| Formula | Symmetry | Theory | Theoretical energy gap [eV] | expt. |
|---|---|---|---|---|
| TlIO3 | R3m | r2SCAN | 3.09 | - |
| ordered CuMg2.5Cd1.5I9 | P321, #150 | HSE06 | 2.45 | - |
| CdTe2 | Pnnm, #58 | r2SCAN | 0.17 | CdTe2 (Pa-3): band gap = 1.08 eV (film, indirect gap) |
| CsInWO4BrCl | C2/m, #12 | HSE06 | 4.86 | - |
| CdGeS | Imm2, #44 | G0W0 with spin-orbit coupling | 0.81 | - |
| GeSiB2As4O13 | P1, #1 | HSE06 | 5.77 | - |
| KLiSi2 | I41/acd | HSE06 | 2.03 | - |
| HfWRe2N6 | C222_1, #20 | HSE06 | 0.54 | - |
| In3Se | R-3m, #166 | r2SCAN+rVV10 | 0.00 | - |
| Hg3SnF6 | C2/m, #12 | B3LYP | 3.47 | - |
| ordered HgAs0.75P1.25 | P1, #1 | r2SCAN+rVV10 | 0.63 | - |
| CeN | P63mc | r2SCAN | 0.18 | CeN (Fm-3m): band gap = 0 eV (a metal, no gap) |
| gallium arsenide | P4_2/mnm, #136 | HSE06 | 1.36 | GaAs (phase not stated): band gap = 1.42 eV (crystalline material) |
| KAuH3 | I4/mmm, #139 | DD-r2SCANH with spin-orbit coupling | 2.36 | - |
| TiSeO4 | Pna2_1, #33 | DD-r2SCANH with spin-orbit coupling | 4.39 | - |
| BaCaMgWN4 | Pca2_1, #29 | r2SCAN | 3.13 | - |